DFT results

Task: estimate the rVV10 result for InSb3Se3Te3 (Pm) (remark: without LO-TO splitting).
Answer: ω_max(Γ) 173 cm-1

Task: estimate the HSE06 result for Hf4LiCu (Cmmm).
Answer: DOS within ~0.2 eV of E_F 0.482 states/eV per atom

Q: What does r²SCAN give for Ca2LaTaO6 (R-3)?
A: The lowest zone-centre optic mode frequency (negative when imaginary) is 117.8 cm-1.

Task: estimate the LDA result for YScO4 (Cm) (remark: doubtful: it includes the strain energy of another functional's geometry).
Answer: enthalpy of formation -3.35 eV per atom

Task: estimate the r²SCAN result for AlSb (F-43m) (-3% uniaxial strain along [111]) (remark: without LO-TO splitting).
Answer: ω_max(Γ) 326 cm-1
When unstrained AlSb (F-43m) is measured, the highest zone-centre phonon is 319 cm⁻¹ (infrared reststrahlen reflectivity).

Task: estimate the AM05 result for Ba2ZrSnO6 (Fm-3m) (at 1.5 GPa).
Answer: average volume per atom 14.2 Å³ per atom

Task: estimate the r²SCAN result for CsKRb2Te2 (P-3m1).
Answer: average volume per atom 43.4 Å³ per atom

Q: What does HSE06 give for CaLuTeSe (R3m)?
A: The computed VBM–CBM gap is 0.00 eV.

Task: estimate the PBEsol result for LaNi2Si2 (I4/mmm) (remark: without LO-TO splitting).
Answer: ω_max(Γ) 340 cm-1

Q: What does PBEsol give for NbWV4 (F-43m)?
A: The bulk modulus B_0 is 226 GPa.

Q: What does vdW-DF-C09 give for CaPtWO6 (P312)?
A: The orientationally averaged effective hole mass (harmonic average) is 1.955 m₀.

Task: estimate the r²SCAN result for In2Ga2PSb3 (R3m).
Answer: unit-cell parameter a 4.368 Å, c-axis lattice parameter 42.94 Å, mass per unit volume 5.375 g/cc and mean nearest-neighbour distance 2.608 Å

Q: What does r²SCAN give for wurtzite ZnO (P63mc) (-1.5% biaxial strain in the (10-10) plane)?
A: The computed direct gap E_g,dir is 1.237 eV.
In the lab, unstrained ZnO (hexagonal, P63mc) shows a band gap of 3.3 eV.

Q: What does r²SCAN give for Li2CaSiSe4 (I-4)?
A: The enthalpy of formation is -1.25 eV per atom.

Q: What does r2SCAN+SOC give for NbVPd2 (P4/mmm)?
A: The DOS within ~0.2 eV of E_F is 0.863 states/eV per atom.

Task: estimate the PET-OMAD-S (machine-learned potential) result for InGa3PBi3 (P3m1).
Answer: average volume per atom 30.0 Å³ per atom

Q: What does MACE-MPA-0 (machine-learned potential) give for IrCuAl3 (I4mm)?
A: The enthalpy of formation is -0.40 eV per atom.

Task: estimate the HSE06 result for Ba2AgCuTe2F2 (P-4m2).
Answer: computed direct gap E_g,dir 2.404 eV

Task: estimate the PBEsol result for CsO2Cl (C2/c).
Answer: enthalpy of formation -0.77 eV per atom

Q: What does PBEsol+U give for Sr2Mn3As2O2 (I-4m2)?
A: The magnetic moment is 0.54 μ_B/atom.

Task: estimate the PBEsol result for tetragonal BaO2 (I4/mmm) (-0.75% uniaxial strain along [001]).
Answer: average volume per atom 16.0 Å³ per atom
When unstrained BaO2 (I4/mmm) is measured, the volume is 16.52 Å³/atom (diffraction).

Task: estimate the EAM (force field) result for AgCu (P4/mmm).
Answer: average volume per atom 14.9 Å³ per atom

Q: What does TPSS give for HfSe2 (Pca21) (remark: doubtful: it includes the strain energy of another functional's geometry)?
A: The enthalpy of formation is -1.22 eV per atom.

Q: What does PBEsol give for Rh2In2Sn (P-3m1)?
A: The elastic stiffness constant C33 is 226.7 GPa, the elastic stiffness constant C44 is 53.82 GPa, the polarization-averaged intraband plasma energy is 5.234 eV, the bare in-plane plasma frequency ω_p,ab is 5.611 eV, the intraband plasma energy for polarisation parallel to the c axis is 4.384 eV and the mean ρ_0 × λ over crystal directions is 12.46 10⁻¹⁶ Ω m².

Task: estimate the MACE-MPA-0 (machine-learned potential) result for CuAl5 (P4/mmm).
Answer: enthalpy of formation -0.06 eV per atom

Task: estimate the HSEsol result for MgPt5P (P4/mmm) (remark: without LO-TO splitting).
Answer: ω_max(Γ) 355 cm-1

Task: estimate the LDA result for Mg2SeTe (R-3m) (remark: without LO-TO splitting).
Answer: ω_max(Γ) 308 cm-1

Task: estimate the r²SCAN result for alpha-BaHfP2O8.
Answer: lowest zone-centre optic mode frequency (negative when imaginary) 45.66 cm-1, direction-averaged optical dielectric constant 2.829 and n_∞ (orientational average) 1.682

Task: estimate the B3PW91 result for InGaAl2N4 (Pmm2).
Answer: computed VBM–CBM gap 3.36 eV

Task: estimate the LDA result for ZnPb2HgS4 (P-42m) (remark: doubtful: the cell is unstable against strain in DFT).
Answer: elastic stiffness constant C11 56.43 GPa, elastic stiffness constant C12 50.46 GPa, elastic stiffness constant C13 53.77 GPa, elastic stiffness constant C33 79.58 GPa and elastic stiffness constant C44 -56.29 GPa

Task: estimate the PBEsol result for CsNdO2 (R-3m) (at 8 GPa) (remark: doubtful: the run may have ended in a false, metastable or unconverged electronic or spin state).
Answer: computed VBM–CBM gap 0.00 eV

Q: What does HSE06 give for VRh (Cmmm) (remark: without LO-TO splitting)?
A: The ω_max(Γ) is 367 cm-1.